Crystal, Space group, Case, Theory, Remark, Result, lab value
Li2AgCd, -, "(100) surface slab, about 11 Å thick ({110} on the underlying cubic axes), with Au for the outermost Ag", GGA-PBEsol, -, workfunction 3.76 eV, -
monoclinic GaAl3O6, No. 8, -, r²SCAN, -, theoretical maximum gap around the Fermi energy 4.253 eV; theoretical E_gap (HOMO-LUMO) 4.253 eV, "GaAl3O6 (alloy, R-3c): band gap 7.88 eV (film, XPS energy-loss onset)"
chalcopyrite MgSiAs2, I-42d, "neutral As vacancy, 32-atom cell, from the pure elements", SevenNet-l3i5 (machine-learned potential), -, energy of formation 2.18 eV, -
rhombohedral LiSbSe2, No. 166, "neutral vacant antimony site (VSb), 28-atom cell, from the pure elements", GGA-PBEsol, -, energy of formation 1.85 eV, -
elemental phosphorus (P), -, "substitutional zinc (ZnP) in a sheet, 1 in 32", LDA, -, total spin magnetic moment of the cell 1 Bohr magnetons; maximum spin magnetic moment on a single atom 0.177 Bohr magnetons, -
PdNiAu2, P4/mmm, -, EAM (force field), -, shear modulus (VRH average) 39.37 GPa; VRH Young's modulus 109.3 GPa; elastic tensor component C11 225.0 GPa; elastic tensor component C12 119.8 GPa; elastic tensor component C13 149.2 GPa; elastic tensor component C33 175.2 GPa, -
trigonal NiCuSb2, No. 164, "aluminum replacing nickel (AlNi), 16.7% Al", r²SCAN, -, "cell parameter a 4.114 Å; c 5.125 Å; doped-site bond distance d_avg, averaged over the 8 nearest neighbours 2.725 Å; relative change in mean atomic volume 2.817 %", -
chalcopyrite BeSiAs2, No. 122, -, MACE-MPA-0 (machine-learned potential), -, formation enthalpy -0.22 eV/atom, -
orthorhombic Al3P2As, No. 44, "(010) slab, 11.7 Å film", GGA-PBEsol, -, valence band maximum below the vacuum level 5.52 eV, -
trigonal tellurium, -, "(0001) slab, 15.9 Å film", GGA-PBEsol, -, geometric slab thickness excluding atomic radii 13.10 Å, -
rhombohedral caesium germanium bromide, -, "(11-20) slab, 8.0 Å film", GGA-PBE, -, nearest-neighbor distance averaged over all atoms 2.773 Å; geometric slab thickness excluding atomic radii 7.151 Å; separation of the closest pair of atoms 2.513 Å, -
cobalt blue (CoAl2O4), -, -, GGA-PBE, -, maximum spin magnetic moment on a single atom 2.575 Bohr magnetons, "ordered moment 1.9 μB (spinel, for Co, 3 K, neutron powder diffraction)"
3R-MoSSe, -, "two-dimensional (2D) nanosheet, 1 layer", PBE+D3(BJ), -, theoretical band gap E_g 1.68 eV, "MoSSe (P3m1): optical gap 1.68 eV (film, 1 layer, photoluminescence)"
trigonal Zn6S2Se3Te, No. 156, "antimony replacing selenium (SbSe) (site 1 of 3), 1 in 9", GGA-PBEsol, -, substitution energy E_sub 2.34 eV, -
rocksalt magnesia, -, "neutral vacant magnesium site (VMg), 54-atom cell, O-rich", rVV10, -, energy of formation 2.36 eV, -
"clinocervantite (antimony(III,V) oxide)", -, -, LDA, -, V/N 12.5 Å^3/atom, volume 12.66 Å³/atom (diffraction)
monoclinic Mo2S3Te, No. 8, -, PBE+D3(BJ), -, V/N 19.0 Å^3/atom, -
tungsten(IV) oxide (WO2), -, "(100) surface slab, about 10 Å thick, with Se for the outermost O", vdW-DF-cx, -, workfunction 4.09 eV, -
rhombohedral LiBiCl6, No. 148, "sodium replacing lithium (NaLi), 1 in 4", HSE06@PBE, -, theoretical maximum gap around the Fermi energy 4.643 eV; theoretical E_gap (HOMO-LUMO) 1.809 eV, -
rhombohedral WTiC2, No. 166, -, GGA-PBE, -, density of states within about 0.2 eV of the Fermi energy 0.325 states/eV per atom; mean Fermi speed 5.794 10⁵ m/s, -
orthorhombic digold trioxide (Au2O3), No. 43, -, BLYP, doubtful: it includes the strain energy of another functional's geometry, formation enthalpy 0.01 eV/atom, formation enthalpy -13 kJ/mol (by differential scanning calorimetry)
Na2H8AsPO10, Pm, -, SevenNet-0+D3(BJ) (machine-learned potential), -, shear modulus (VRH average) 15.91 GPa; VRH Young's modulus 41.58 GPa; highest zone-center phonon frequency of the computed cell 3385 cm⁻¹; ΔE_mix vs. P21/m NaH4AsO5 and P21/m NaH4PO5 0.964 meV/atom; ν_H 0.307; v_L (polycrystal) 4.848 km s⁻¹, -
rhombohedral zinc tin diarsenide (ZnSnAs2), No. 160, "neutral vacant zinc site (VZn), 28-atom cell", r²SCAN, -, "avg. 1NN radial relaxation around the defect (+ outward, − inward) -0.177 Å; largest displacement of a host atom 0.181 Å", -
TiIn, P4/mmm, "(110) surface, 4.2 Å film", GGA-PBEsol, -, density of states within about 0.2 eV of the Fermi energy 2.207 states/eV per atom, -